When HoCo2BSi (Cmcm) is calculated with PBE, the cell parameter a is 3.798 Å, the lattice constant b is 10.45 Å and the cell length c is 6.744 Å. When Al4 S1 Se1 Te2 (P3m1, #156) is calculated with HSE06@PBE, the theoretical min. direct gap is 1.953 eV. In experiments on CoAs (Pnma), the formation enthalpy is -40.6 kJ/mol (298.15 K). When CoAs (Pnma) is calculated with WC (remark: doubtful: it includes the strain energy of another functional's geometry), the E_form is -0.30 eV per atom. When Hf1 O8 Si3 (P3, #143) (same cell size and shape as GeSi3O8) is calculated with PBEsol, the avg. NN distance rNN is 1.628 Å and the ⟨dNN⟩ (Hf site, 4-fold coordination) is 1.915 Å. Measurements on unstrained SnS1.25Se0.75 (alloy, P-3m1) find an optical gap of 1.71 eV (300 K, piezoreflectance). When Sn4S5Se3 (R3m) (-1.6% biaxial strain in the (0001) plane) is calculated with HSE06@PBE, the theoretical Eg is 0.97 eV. Measurements on ZrO2 (baddeleyite, P21/c) find a size of the birefringence of 0.07 (greatest minus least index). Measurements on ZrO2 (phase not stated) find an electronic permittivity of 4.8 (from refractive index squared) and a refractive index of 2.2 (at 633 nm). We ran PBE on rutile-type ZrO2 and found that its frequency of the lowest Γ-point optical mode (negative values denote imaginary frequencies) is 116.2 cm^-1, its ε∞ (isotropic average) is 5.092, its directionally averaged long-wavelength refractive index is 2.257 and its birefringence (ne − no) is 0.145. When C4 Ge1 Sn5 (R3m, #160) (at 5 GPa) is calculated with PET-OMAD-S (machine-learned potential), the atomic volume is 17.1 Å3/atom. When In1 Na1 (Fd-3m, #227) is calculated with LDA+SOC, the near-Fermi-level density of states (DOS, window half-width ≈ 0.2 eV) is 0.271 states/eV per atom and the mean carrier speed at the Fermi energy is 6.938 10⁵ m/s. We ran PBE on Hf2 O7 S1 Si2 (Cm, #8) and found that its E_form is -2.71 eV per atom. When Tl2ClBr (Imma) is calculated with PBEsol, the theoretical Eg is 1.75 eV. When Hf1 Se4 Ti1 (Cmmm, #65) is calculated with r²SCAN, the distance from Hf to its farthest first-shell neighbor is 2.714 Å. We ran LDA on Co2 K1 Zn9 (P6/mmm, #191) and found that its near-Fermi-level density of states (DOS, window half-width ≈ 0.4 eV) is 0.524 states/eV per atom. We ran PBE on Mo1 Si4 Ti2 V1 (Pmm2, #25) (under biaxial strain of +1.5% in the (010) plane) and found that its distance from Ti to its farthest first-shell neighbor is 2.982 Å and its out-of-plane strain normal to (010) is -1.164 %. When BeCu3O4 (P3m1) is calculated with PBEsol, the near-Fermi-level density of states (DOS, window half-width ≈ 0.2 eV) is 0.776 states/eV per atom, the spin polarization around the Fermi energy is -1.79 % and the largest local magnetic moment (spin contribution) is 0.216 μ_B. We ran PBEsol on LaLuF6 (P2/m) and found that its ⟨dNN⟩ (La site, 8-fold coordination) is 2.383 Å. We ran LDA on Al2 N5 Sc2 Y1 (R3m, #160) (remark: doubtful: the gap is so narrow that the bands may be inverted) and found that its harmonic mean of the directional hole effective masses is 0.431 m₀.